Experiment gives ZrRu (Pm-3m) at ambient pressure a volume of 17.16 Å³/atom (diffraction).
Task: estimate the PBE result for CsCl-type ZrRu (pressure: 12 GPa).
Answer: mean atomic volume 16.4 Å^3/atom

As measured, CsBSe3 (P21/c) has a = 7.57, b = 12.791, c = 6.171 Å (X-ray diffraction, on the paper's own axes).
Task: estimate the PBEsol result for CsBSe3 [P2_1/c, monoclinic] (-1% uniaxial strain parallel to [010]).
Answer: a 7.551 Å, lattice constant b 12.55 Å, unit cell dimension c 6.177 Å, ρ 4.475 g cm⁻³, nearest-neighbor distance averaged over all atoms 2.359 Å and shortest Cs nearest-neighbour distance 3.594 Å

Task: estimate the PBE result for ScB3N4 [Imm2].
Answer: near-Fermi-level density of states (DOS, window half-width ≈ 0.2 eV) 0.186 states/eV per atom

Q: What does PBE give for CuZn4O5 [R3m]?
A: The ρ is 5.485 g cm⁻³, the nearest-neighbor distance averaged over all atoms is 1.990 Å, the a is 3.263 Å, the unit cell dimension c is 39.90 Å and the mean bond length between the Cu site and its 4 nearest neighbours is 1.989 Å.

Q: What does HSE06@PBE give for InGaAlN3 (indium gallium aluminum nitride) [P3m1, trigonal] (-2.25% biaxial strain parallel to (0001), zero out-of-plane strain)?
A: The calculated lowest direct bandgap is 1.870 eV.

Task: estimate the PBE result for Li2TaNbO6 (lithium tantalum niobium oxide) [R3, rhombohedral] (under biaxial strain of +0.75% in the (11-20) plane).
Answer: mh* (harmonic average over directions) 2.018 m_e

Experiment gives unstrained GaN (P63mc) a highest zone-centre phonon of 692 cm⁻¹ (300 K, inelastic x-ray scattering).
Q: What does GFN1-xTB (tight binding) give for wurtzite GaN [P63mc] (-1.5% biaxial strain in the (11-20) plane) (remark: without LO-TO splitting)?
A: The highest Γ-point phonon frequency is 481 cm-1.

Q: What does HSE06@PBE give for lanthanum yttriate [P-3m1, trigonal] (under biaxial strain of +0.5% in the (10-10) plane)?
A: The calculated E_gap is 5.75 eV.

Task: estimate the PBEsol result for BaPbTi2O6 (barium lead titanium oxide) [P4/mmm, tetragonal].
Answer: calculated E_gap 1.48 eV

Q: What does PBE give for In2GaAlO6 (indium gallium aluminum oxide) [Cm, monoclinic] (+3% biaxial strain parallel to (001), zero out-of-plane strain)?
A: The nearest-neighbor distance averaged over all atoms is 1.960 Å, the shortest O nearest-neighbour distance is 1.863 Å and the longest O bond length in the first coordination shell is 2.274 Å.

Q: What does PW91 give for Zr2TaCo2Si3 (zirconium tantalum cobalt silicide) [Cmc2_1, orthorhombic] (under biaxial strain of -0.8% in the (001) plane)?
A: The near-Fermi-level density of states (DOS, window half-width ≈ 0.4 eV) is 0.646 states/eV per atom.

Q: What does PBEsol give for Pd2GeSi [Pmc2_1, orthorhombic] (+1% uniaxial strain parallel to [001])?
A: The a is 3.489 Å, the lattice constant b is 6.152 Å, the unit cell dimension c is 5.676 Å, the ρ is 8.548 g cm⁻³, the nearest-neighbor distance averaged over all atoms is 2.458 Å and the shortest Pd nearest-neighbour distance is 2.425 Å.